We ran HSE06 on TaPd2In in P4/mmm and found that its density of states within about 0.2 eV of the Fermi level is 0.408 states/eV per atom and its mean Fermi velocity is 5.166 10⁵ m/s.

When Ca2ScAg4Ge3 in P-4m2 (with the lattice vectors of Ca2ScPd4Ge3) is calculated with SCAN, the density of states within about 0.2 eV of the Fermi level is 0.384 states/eV per atom.

When HgPb2SnTe4 in P2/m is calculated with PBEsol, the density of states within about 0.2 eV of the Fermi level is 0.257 states/eV per atom.

We ran HSEsol on AlB2-type chromium diboride ((0001)-plane biaxial strain: +2%, cell clamped out of plane) and found that its density of states within about 0.2 eV of the Fermi level is 0.176 states/eV per atom, its spin polarisation near the Fermi level is 9.01 % and its largest spin moment on one atom is 2.437 μB. Experimentally, unstrained CrB2 (hexagonal C32 (AlB2-type), P6/mmm) has an ordered moment of 0.5 μB (single crystal, for Cr, neutron scattering).

When Hf4BP3 in Pm-3m is calculated with AM05, the density of states within about 0.2 eV of the Fermi level is 0.331 states/eV per atom, the shear modulus (Hill average) is 97.84 GPa, the Young's modulus (Hill average) is 245.7 GPa, the elastic constant C11 is 416.2 GPa, the elastic constant C12 is 43.44 GPa and the elastic constant C44 is 61.63 GPa.

We ran LDA on Si2C3 in R3m (at 2 GPa) (remark: doubtful: the cell's symmetry or starting geometry may have kept it from a lower structure) and found that its density of states within about 0.2 eV of the Fermi level is 0.135 states/eV per atom.

We ran rMS-RPBEl on UCoP2 in P4/nmm and found that its density of states within about 0.2 eV of the Fermi level is 1.312 states/eV per atom, its spin polarisation near the Fermi level is 66.09 % and its largest spin moment on one atom is 1.475 μB.

When Mo3Co2NiSi3 in P3m1 is calculated with mBEEF, the density of states within about 0.2 eV of the Fermi level is 0.556 states/eV per atom.

We ran HSE06 on Nb2IrGa3 in R-3m and found that its density of states within about 0.2 eV of the Fermi level is 0.450 states/eV per atom.

When carbon ditelluride in P-3m1 is calculated with rVV10, the density of states within about 0.2 eV of the Fermi level is 0.698 states/eV per atom, the mean Fermi velocity is 6.139 10⁵ m/s and the energy relative to the Ibam structure is 264.9 meV/atom.

When MgPd6Ga in P4/mmm is calculated with AM05, the density of states within about 0.2 eV of the Fermi level is 0.966 states/eV per atom.

When Mo4Nb in I4/m (with the lattice vectors of Mo4Cr) is calculated with PBEsol, the density of states within about 0.2 eV of the Fermi level is 0.506 states/eV per atom.

We ran LDA on IrAgCu2Al4 in P3m1 and found that its density of states within about 0.2 eV of the Fermi level is 0.235 states/eV per atom.

When Pd3Si in Pm-3m is calculated with r2SCAN+SOC, the density of states within about 0.2 eV of the Fermi level is 0.304 states/eV per atom.

We ran mBEEF on HfPd6Sn in P4/mmm (with the lattice vectors of HfRh6Sn) and found that its density of states within about 0.2 eV of the Fermi level is 0.168 states/eV per atom.

We ran r2SCAN on TiWPt2Si4 in P2/m and found that its density of states within about 0.2 eV of the Fermi level is 0.382 states/eV per atom.

We ran r2SCAN on RuFeP2 in P21/m (+1% isotropic strain within the (001) plane) and found that its density of states within about 0.2 eV of the Fermi level is 0.352 states/eV per atom, its spin polarisation near the Fermi level is -18.69 % and its largest spin moment on one atom is 0.624 μB.

When GdY2Ag3In3 in Amm2 is calculated with r2SCAN, the density of states within about 0.2 eV of the Fermi level is 0.404 states/eV per atom, the spin polarisation near the Fermi level is -7.01 % and the largest spin moment on one atom is 6.871 μB.

We ran PBEsol on Y3GaSe2 in Immm (at 3 GPa) and found that its density of states within about 0.2 eV of the Fermi level is 0.226 states/eV per atom.

We ran WC on Ti3Co5Al2 in P4/mmm (+1.2% isotropic strain within the (001) plane) and found that its density of states within about 0.2 eV of the Fermi level is 0.762 states/eV per atom, its spin polarisation near the Fermi level is 18.77 % and its largest spin moment on one atom is 0.876 μB.

We ran LDA (VWN) on Ti5Ni3 in P4/mmm (+2.4% isotropic strain within the (001) plane) and found that its density of states within about 0.2 eV of the Fermi level is 1.126 states/eV per atom.

When Hf2Al2C3 in C2/m is calculated with SG4, the density of states within about 0.2 eV of the Fermi level is 0.287 states/eV per atom.

When Ti2NbCo3 in Amm2 is calculated with PBEsol, the density of states within about 0.2 eV of the Fermi level is 1.326 states/eV per atom, the spin polarisation near the Fermi level is -27.89 % and the largest spin moment on one atom is 1.096 μB.

We ran HSE06 on IrPd8 in I4/mmm and found that its density of states within about 0.2 eV of the Fermi level is 1.165 states/eV per atom.